Simulation summary

Compound; Symmetry; Case; Method; Remark; Highest zone-center phonon frequency [cm⁻¹]; measured
alpha-cristobalite silicon(IV) oxide; -; -2% axial strain in the [110] direction; DFT (PBE); without LO-TO splitting; 1170; unstrained SiO2 (P41212): highest zone-centre phonon 1196 cm⁻¹ (powder, infrared spectroscopy)
tetragonal InAgTi₂O₆; I4̄2m, #121; -; DFT (PBE); without LO-TO splitting; 765; -
orthorhombic ordered Hf₀.₆Zr₀.₂Ti₀.₂N; Imm2, #44; -; PET-OMAD-S (machine-learned potential); without LO-TO splitting; 582; -
tetragonal CsGeBrI₂; P4/mmm, #123; same cell size and shape as CsGeClI₂; DFT (PBEsol); without LO-TO splitting; 117; -
In3B4As3Sb4; R3m; -; PET-OMAD-S (machine-learned potential); without LO-TO splitting; 609; -
cubic perovskite cesium strontium trifluoride; -; -; DFT (PBE); without LO-TO splitting; 323; -
tetragonal MgCuBiBr; P4/mmm, #123; -; DFT-LDA; without LO-TO splitting; 231; -
WSeTe; -; nanosheet, biaxially strained in plane by +1.6%; Stillinger-Weber (force field); without LO-TO splitting; 343; -
orthorhombic WVC₂; Pmm2, #25; -; PET-MAD-S 1.6 (machine-learned potential); without LO-TO splitting; 619; -
cubic Sc₂TiAlO₆; Fm3̄m, #225; -; SevenNet-l3i5 (machine-learned potential); without LO-TO splitting; 885; -
zinc-blende InSb; F-43m; -; DFT-LDA; without LO-TO splitting; 184; highest zone-centre phonon 179.6 cm⁻¹ (zincblende, 300 K, polarized micro-Raman)
rhombohedral Mn₃Fe₃Ge₂; R3̄m, #166; -; SevenNet-l3i5 (machine-learned potential); without LO-TO splitting; 271; -
hexagonal ordered Hf₀.₅Ti₀.₅B₂; P6/mmm, #191; -; r2SCAN meta-GGA; without LO-TO splitting; 863; -
orthorhombic ordered GaP₀.₂₅As₀.₂₅Sb₀.₅; Ama2, #40; -; MACE-MPA-0 (machine-learned potential); without LO-TO splitting; 342; -
wurtzite CdTe; P63mc; -; DFT-LDA; without LO-TO splitting; 151; CdTe (F-43m): highest zone-centre phonon 141 cm⁻¹ (Raman scattering)
hexagonal boron nitride (BN); P6̄m2, #187; biaxially strained by +2% in the (0001) plane; DFT-LDA; without LO-TO splitting; 1289; unstrained BN (hexagonal, AA' stacking, P63/mmc): highest zone-centre phonon 1366 cm⁻¹ (Raman spectroscopy)